crystal, symmetry, case, theory, remark, result, observed
AlCu5, P2/m, on the lattice of NiCu5, DFT (LDA), -, average DOS within approximately ±0.2 eV of the Fermi level 0.294 states/eV per atom, -
iron digermanide (FeGe2), P4/mmm, (001)-layered antiferromagnetic order, hybrid DFT (HSE06), -, calculated VBM–CBM gap 0.00 eV, "FeGe2 (I4/mcm): band gap 0 eV (metallic, no gap)"
α-WB, I41/amd, +4.5% uniaxial strain along [100], CHGNet 0.3.0 (machine-learned potential), -, strain energy 0.740 meV/atom; uniaxial normal stress (compression negative) 1.429 GPa, -
LiRhNiGa, F-43m, -, DFT (r2SCAN), -, lowest optical phonon frequency at Γ (imaginary shown as negative) 192.8 1/cm, -
W2MoSe6, P-6m2, under 1 GPa pressure, r2SCAN+D3(BJ), -, reciprocal of the direction-averaged inverse hole effective mass 0.870 m0, -
La2FeAlO6, P4/mmm, -, mTASK, -, highest spin magnetic moment among all atomic sites 4.278 Bohr magnetons, -
CdCo2AsP, I4mm, -, MACE-MPA-0 (machine-learned potential), -, E_form -0.18 eV per atom, -
barium hexafluoronickelate(IV) (BaNiF6), R-3m, +4.5% biaxial strain parallel to (0001), SevenNet-l3i5 (machine-learned potential), -, strain energy 13.42 meV/atom; half-trace of the in-plane stress tensor (compression negative) 2.988 GPa, -
Sm2NiZnO6, C2/m, -, PET-OMat-S (machine-learned potential), -, lowest optical phonon frequency at Γ (imaginary shown as negative) 91.97 1/cm, -
Ni2Ag2Cu3Al3, Cm, -, PET-OMat-S (machine-learned potential), -, mean atomic volume 14.2 Å3/atom, -
C20H13Br2Sb, P-1, -, rVV10, doubtful: it relaxed to a cell whose proportions differ from the given one's by over 8%, E_form -0.02 eV per atom, -
Sc5Ag4Zn, P4/mmm, uniaxially strained by -1.5% along [110], DFT (LDA), -, average DOS within approximately ±0.2 eV of the Fermi level 0.924 states/eV per atom, -
TiPt2S3Se3, P3m1, -, SCAN+rVV10, -, average DOS within approximately ±0.2 eV of the Fermi level 0.093 states/eV per atom, -
HgTl2PbBr4, C2/m, "(100) in-plane biaxial strain of -1.5%, no out-of-plane cell relaxation", DFT (r2SCAN), -, calculated smallest direct gap 2.491 eV, -
LaPtInO6, P312, -, MACE-MPA-0 (machine-learned potential), -, E_form -1.66 eV per atom, -
Cs2InCl5, P4/mmm, +1% uniaxial strain along [100], PET-OMat-S (machine-learned potential), -, mean atomic volume 38.5 Å3/atom, -
CsKInBi, R3m, at 1 GPa, LAK, -, reciprocal of the direction-averaged inverse hole effective mass 0.573 m0, -
C2H9N4O4As, Cc, -, rVV10, -, mean atomic volume 9.3 Å3/atom, -
ZrNi2Si2, I4/mmm, -, DFT (LDA), -, average DOS within approximately ±0.2 eV of the Fermi level 0.584 states/eV per atom, -
tetragonal strontium stannate, -, -, hybrid DFT (HSE06), -, strong-absorption edge at α = 10 × 10⁴ cm⁻¹ 5.243 eV; reflectance at 589 nm 9.477 %; refractive index n (λ = 589 nm) 1.889; optical constant k at λ = 589 nm 0.000; refractive index n (λ = 193 nm) 2.089; optical constant k at λ = 193 nm 0.236, -
CaSiCl6, R-3, -, DFT (LDA), -, calculated smallest direct gap 3.354 eV, -
BaSbS2F, P21/c, -, rVV10, doubtful, conduction-band effective mass 0.51 m0, -
CsTlPdSe2, Imm2, -, SCAN, doubtful, reciprocal of the direction-averaged inverse hole effective mass 1.131 m0, -
Li7TaO6, R3, -, DFT-PBEsol, -, reciprocal of the direction-averaged inverse hole effective mass 1.168 m0, -